DFT (PBEsol) predicts that antiperovskite Sr3NSb (Pm-3m, cubic) (under biaxial strain of +1.6% in the (111) plane) has a GH of 39.25 GPa, an E_VRH of 91.44 GPa, a ΔE vs. the undeformed cell of 4.680 meV atom⁻¹, a half-trace of the in-plane stress tensor (compression negative) of 1.742 GPa and a ν (Hill average) of 0.165.
DFT (PBEsol) gives L12 Pt3Sn (Pm-3m, cubic) a N(E) within ~0.2 eV of EF of 0.309 states/eV per atom, an avg. Fermi velocity vF of 3.111 10⁵ m/s, a GH of 69.36 GPa, an E_VRH of 189.2 GPa, a C11 of 307.1 GPa and a C12 of 193.5 GPa.
DFT (PBEsol) predicts that rhombohedral Al4C3 (R-3m) (-0.8% biaxial strain in the (0001) plane) has a ΔE vs. the undeformed cell of 2.038 meV atom⁻¹ and a half-trace of the in-plane stress tensor (compression negative) of -3.617 GPa.
GW (G₀W₀@PBE) predicts that zincblende ZnS (F-43m, cubic) has a computed smallest valence-to-conduction band gap at the same k-point of 3.417 eV. Measurements on it find a band gap of 3.6 eV (β, 0 K).
DFT (PBEsol) gives AlB2-type MgB2 (P6/mmm, hexagonal) an a-axis lattice constant of 3.067 angstrom, a length of lattice vector c of 3.489 angstrom, a density ρ of 2.683 g/cm³, an avg. NN distance rNN of 2.009 angstrom and a mean separation ⟨d⟩ between magnesium and its 12 closest neighbors of 2.486 angstrom. In experiments on it, a = 3.086, c = 3.525 Å (hexagonal, polycrystal, powder XRD) and the density is 2.57 g/cm³ (hexagonal, 298 K).
PET-OMat-S (machine-learned potential) gives NiAs-type MgS a lowest q = 0 optical phonon frequency ν_opt (minus sign if imaginary) of 161.4 cm-1.
SCC-DFTB (tight binding) gives diamond cubic Si (at 1.5 gigapascals) a V/N of 20 Å^3/atom. Experiment gives Si (Fd-3m) at ambient pressure a volume of 20.02 Å³/atom (298 K, diffraction).
DFT (PBEsol) predicts that K2NiF4-type Ba2SnO4 has an a-axis lattice constant of 4.153 angstrom, a length of lattice vector c of 13.16 angstrom, a density ρ of 6.691 g/cm³, an avg. NN distance rNN of 2.221 angstrom, a shortest Sn–X distance (X in the first shell) of 2.072 angstrom and a maximum distance from Sn to its first-shell neighbors of 2.077 angstrom. Experiment gives it a = 4.143 Å (neutron powder diffraction). Experiment gives Ba2SnO4 (I4/mmm) a density of 6.4 g/cm³ (nanostructure, experimental, nanocrystalline powder, hydrostatic in toluene).
DFT-LDA predicts that Sr3CaZn2N4 (Amm2, orthorhombic) has a formation energy from the elements of -0.8 eV/atom.
DFT (PBEsol) gives WRu2Pt (Fm-3m) a density ρ of 16.62 g/cm³, an avg. NN distance rNN of 2.662 angstrom, an a-axis lattice constant of 6.146 angstrom and a mean bond length between the Pt site and its 8 nearest neighbours of 2.662 angstrom.
PET-OMat-S (machine-learned potential) gives HfTi2C3 (P-3m1, trigonal) (remark: without LO-TO splitting) an ω_max(Γ) of 671 cm-1.
PET-OMAD-S (machine-learned potential) gives rocksalt CsF (Fm-3m, cubic) (-3% (001) biaxial strain, out-of-plane dimension fixed) a ΔE vs. the undeformed cell of 10.29 meV atom⁻¹ and a half-trace of the in-plane stress tensor (compression negative) of -2.306 GPa.